{"formula": "PbSnTe2", "sg": "R3m", "case": "-2.4% uniaxial strain along [1-100]", "xc": "r2SCAN", "remark": "without LO-TO splitting", "highest optical phonon frequency at Γ [cm^-1]": 142, "experimental value": "unstrained Pb0.5Sn0.5Te (alloy, cubic rocksalt, Fm-3m): highest zone-centre phonon = 29.04 cm⁻¹ (5 K, inelastic neutron scattering)"}
{"formula": "AgPN2", "sg": "I-42d", "xc": "PBEsol", "bulk modulus K [GPa]": 199}